| Formula | Space group | Case | Functional | Remark | Result | experiment |
|---|---|---|---|---|---|---|
| Mo2Y5S12 | C2/m | - | PET-OMat-S (machine-learned potential) | - | volume 23 Å³/atom | - |
| BiAs5Sb2Se4Te8 | Pm | - | LAK | doubtful: it includes the strain energy of another functional's geometry | energy of mixing from Bi3SbSe2Te4 and As3SbSe2Te4 in the R3m structure -0.285 meV/atom | - |
| PtFr2H2 | I4/mmm | - | r2SCAN | doubtful | hole mass (harmonic mean over directions) 1.237 m_e | - |
| BiPbO2F | P21/m | (100) surface plane, 12.3 Å film | HISS | doubtful: it includes the strain energy of another functional's geometry | surface energy 0.3 J/m2 | - |
| EuIrSn2 | Cmcm | (001) surface, 15.0 Å film | HISS | - | work function 4.1 eV | - |
| Ta6Cr5Mn | Immm | - | SevenNet-0 (machine-learned potential) | - | shear modulus (Hill average) 24.69 GPa; Young's modulus (Hill average) 71.65 GPa; Poisson's ratio (Hill average) 0.451; longitudinal speed of sound in a polycrystal 4.583 km/s; transverse speed of sound in a polycrystal 1.368 km/s; elastic Debye temperature 189.5 K | - |
| Ba4Au3Zn | Pmm2 | neutral Zn vacancy, 32-atom cell | PBEsol | - | density of states within about 0.4 eV of the Fermi level 0.768 states/eV per atom | - |
| AgCuAl6 | Fm-3m | Co substituting for Cu, 1 in 4 | r2SCAN | - | density of states within about 0.4 eV of the Fermi level 0.394 states/eV per atom | - |
| Ga4ZnMg5 | P4/mmm | (110) surface plane, 4.7 Å film | HSE06 | - | density of states within about 0.2 eV of the Fermi level 0.273 states/eV per atom | - |
| Pd3Te4 | Fd-3m | - | PBEsol | - | density of states within about 0.4 eV of the Fermi level 0.561 states/eV per atom | - |
| ScFe4Al8 | I4/mmm | - | r2SCAN | - | density of states within about 0.4 eV of the Fermi level 0.469 states/eV per atom; spin polarisation near the Fermi level -35.04 %; largest spin moment on one atom 1.956 μB | ordered moment 1.19 μB (single crystal, for Fe, 8 K, single-crystal neutron diffraction) |
| Al2SrS4 | Cccm | Sn atom occupying an Al lattice site, 1 in 12 | PET-OMat-S+D3(BJ) (machine-learned potential) | - | substitution energy 2.7 eV | - |
| Cd4S3Te | Cm | - | PBEsol | - | formation energy -0.5 eV/atom | - |
| Au6Zr2Sc | C2/m | (010) surface plane, 7.7 Å film | r²SCAN+SOC | - | work function 4.4 eV | - |
| InAgMg2Se4 | Cm | - | r²SCAN+rVV10 | doubtful | hole mass (harmonic mean over directions) 0.712 m_e | - |
| LaCaBa | P4/nmm | neutral Ca on the La site, 24-atom cell, from the pure elements | MS1 | doubtful: it includes the strain energy of another functional's geometry | formation energy 0.2 eV | - |
| InTi4CuSe8 | I-4m2 | neutral missing Se atom (next to 1 Cu and 3 Ti), 28-atom cell, from the pure elements | PBEsol | - | formation energy 3.4 eV | - |
| InPtBa2O6 | Fm-3m | C atom occupying an O lattice site, 1 in 24 | MACE-MPA-0 (machine-learned potential) | - | substitution energy 5.0 eV | - |
| Ni2Co4WMo | Cmmm | - | r²SCAN+rVV10 | - | density of states within about 0.4 eV of the Fermi level 1.078 states/eV per atom; energy of mixing from WCo2Ni and MoCo2Ni in the I4/mmm structure -0.010 meV/atom | - |
| Rb3IrO4 | I4/mmm | - | r²SCAN+D3(BJ) | - | largest spin moment on one atom 0.781 μB | - |
| NiPt3O8 | - | neutral Ni on the Pt site in a sheet, 36-atom cell | BEEF-vdW | - | electron affinity 6.9 eV | - |
| HfGe3O8 | P2/m | Ag atom occupying a Ge lattice site (site 2 of 2), 1 in 12 | B1WC | - | calculated widest gap near the Fermi level 1.568 eV; calculated gap between filled and empty levels 1.568 eV; net spin moment of the cell 1 μB; largest spin moment on one atom 0.329 μB | - |
| Zr3RuRh2 | P-3m1 | (10-10) surface, 15.9 Å film | r²SCAN+rVV10+SOC | - | work function 3.8 eV | - |
| Ga8As3PSb4 | R-3m | - | PBEsol | - | volume 21 Å³/atom | - |
| Cu15In4 | P4/mmm | Pt substituting for Cu (site 2 of 6), 3.33% Pt | OFR2 | - | density of states within about 0.4 eV of the Fermi level 0.323 states/eV per atom | - |
| CoGeO3 | C2/c | (001) surface, 4.9 Å film | r2SCAN | - | surface energy 1.1 J/m2 | - |
| Si6Ge5Sn | P-4m2 | - | GFN1-xTB (tight binding) | - | calculated gap between filled and empty levels 0.087 eV | - |
| ZnRhSb | F-43m | (110) surface plane, 17.1 Å film | r²SCAN+D3(BJ) | - | surface energy 1.3 J/m2 | - |
| Al2Ta3Zr3C4 | P3m1 | neutral missing Zr atom (site 3 of 3), 36-atom cell, from the pure elements | HSE06 | doubtful: it includes the strain energy of another functional's geometry | formation energy 6.4 eV | - |
| Sc4Ta3NbO16 | C2 | - | r2SCAN | - | mean electron effective mass 2.56 m_e | - |
| CuSrS2 | Cmcm | (001) surface plane, 6.8 Å film | PBEsol+DMFT | - | largest lasting moment of a d shell in the paramagnet 0.150 μB; largest instantaneous moment of a d shell 0.527 μB; mass enhancement of the quasiparticles 1.093 | - |
| Mo2Sb3 | C2/m | - | SCAN | - | density of states within about 0.4 eV of the Fermi level 0.461 states/eV per atom | - |